Simulation summary

compound; symmetry; case; experiment; functional; remark; result
Cu2TaNbO6; C2/m; -; -; RS-DDH; -; computed band gap 2.96 eV
InCu3; P-6m2; -; -; r²SCAN+SOC; -; average vF 8.840 10⁵ m/s
MgO2; Pa-3; -1.5% biaxial strain in the (001) plane; -; DFT-PBEsol; -; "strain energy Es 3.932 meV/atom; average of the two in-plane principal stresses (tension taken as positive) -4.559 GPa"
ZrSnSe2Te2; P2/m; -; -; r²SCAN+rVV10; -; volume per atom 29.7 A^3/atom
Y2PdSn3; Cm; in the Ca2PdSn3 lattice; -; r²SCAN+SOC; -; computed band gap 0.00 eV
Pd4GeSi; P4/mmm; -; -; DFT (r2SCAN); -; formation enthalpy -0.54 eV/atom
SnPt3Ge2; P6/mmm; -; -; r²SCAN+rVV10; -; volume per atom 18.7 A^3/atom
Lu2IrNi3; R-3m; in the Sc2IrNi3 lattice; -; DFT-PBEsol; -; lowest zone-centre optic mode frequency (negative when imaginary) 99.51 cm-1
C49 hafnium disilicide; Cmcm; pressurized to 8 GPa; HfSi2 (Cmcm) at ambient pressure: volume = 16.23 Å³/atom (diffraction); vdW-DF3-opt1; -; volume per atom 15.3 A^3/atom
SnSi5C2; Amm2; -; -; DFT-PBEsol; -; lowest zone-centre optic mode frequency (negative when imaginary) 87.30 cm-1
YInS3; Cm; -; -; BEEF-vdW; -; volume per atom 27.2 A^3/atom
V3MoSe2Te6; P3m1; -; -; hybrid DFT (HSE06); -; computed band gap 0.00 eV
SrIn2; Imma; -; -; DFT (LDA); -; volume per atom 27.8 A^3/atom
Ca4AgZn; P4/mmm; -; -; DFT (r2SCAN); -; computed band gap 0.00 eV
antiperovskite Sr3SnO; Pm-3m; +2.4% isotropic strain within the (001) plane; -; DFT (LDA); without LO-TO splitting; ω_max(Γ) 289 cm-1
Lu2S3; R-3; -; -; DFT-PBEsol; -; "lowest zone-centre optic mode frequency (negative when imaginary) 68.60 cm-1; mean electronic dielectric constant ε∞ 6.359; directionally averaged long-wavelength refractive index 2.522; birefringence Δn (ne − no) -0.143"
Nb4RuAlC2; P-6m2; -; -; DFT (LDA); -; mean density of states in a window of roughly ±0.2 eV centred on EF 0.479 states/eV per atom
ZrPt2S2Se4; Cm; -; -; DD-RSH-CAM; -; computed lowest direct bandgap 1.373 eV
VNi2Si2; P4/mbm; -; -; DFT-PBEsol; -; "mean density of states in a window of roughly ±0.2 eV centred on EF 0.772 states/eV per atom; Voigt–Reuss–Hill shear modulus 92.84 GPa; Hill-averaged Young's modulus 242.7 GPa; C11 360.4 GPa; C12 151.8 GPa; C13 129.8 GPa"
Ag2B2SeTe3; C2; -1.5% isotropic strain within the (001) plane; -; PET-OMat-S (machine-learned potential); -; volume per atom 22.9 A^3/atom
MoRu2Ni2; I4mm; applied [001]–[110] shear of +1.5%; -; DFT (r2SCAN); -; "mean density of states in a window of roughly ±0.2 eV centred on EF 1.144 states/eV per atom; strain energy Es 1.554 meV/atom; shear stress σs 2.600 GPa"
herzenbergite (tin monosulfide); -; -1.5% isotropic strain within the (001) plane; -; DFT (LDA); without LO-TO splitting; ω_max(Γ) 283 cm-1
Sc3CuIn2; P4/mmm; -; -; PET-OMat-S (machine-learned potential); -; volume per atom 20.8 A^3/atom
aluminum sulfide (Al2S3); Cm; -; -; rVV10; -; Γ-point frequency of the computational cell's topmost phonon branch 517.6 cm-1
Zr6Ga2Al; P-62m; -; -; PET-OMAD-S (machine-learned potential); -; "C44 47.36 GPa; Voigt-Reuss-Hill Poisson ratio ν_VRH 0.349; aggregate compressional wave velocity VP 4.673 km/s; isotropic aggregate VS 2.250 km/s; elastic-constant Debye temperature TD 276.1 K"
boron nitride (BN); Fmm2; -; BN (hexagonal, P63/mmc): band gap = 5.95 eV (single crystal, direct); GLLB-SC; -; computed band gap 6.09 eV
CaLaPt2Zn2; P-3m1; -; -; hybrid DFT (HSE06); -; "Voigt–Reuss–Hill shear modulus 12.86 GPa; Hill-averaged Young's modulus 36.35 GPa; C11 119.5 GPa; C12 109.2 GPa; C13 47.85 GPa; C33 63.05 GPa"
V4Cu2CN; P-3m1; -; -; DFT-PBEsol; -; volume per atom 11.0 A^3/atom
MgHgS2; R-3m; at 6 GPa; -; DFT-PBEsol; -; volume per atom 21.2 A^3/atom
LaGeN2F; Cmcm; -; -; DFT (r2SCAN); -; "calculated density 5.390 g/cm^3; mean nearest-neighbor separation 2.031 angstrom; length of lattice vector a 3.718 angstrom; lattice parameter b 11.00 angstrom; lattice parameter c 7.791 angstrom; average nearest-neighbor distance around Ge (CN = 2) 1.681 angstrom"
AlTlBi2; I-42d; -; -; DFT-PBEsol; -; "C33 49.09 GPa; C44 19.23 GPa; Voigt-Reuss-Hill Poisson ratio ν_VRH 0.326; aggregate compressional wave velocity VP 2.711 km/s; isotropic aggregate VS 1.378 km/s; elastic-constant Debye temperature TD 139.4 K"
Na3LiSr2O4; Cm; -1% isotropic strain within the (100) plane; -; RS-DDH; -; computed band gap 5.69 eV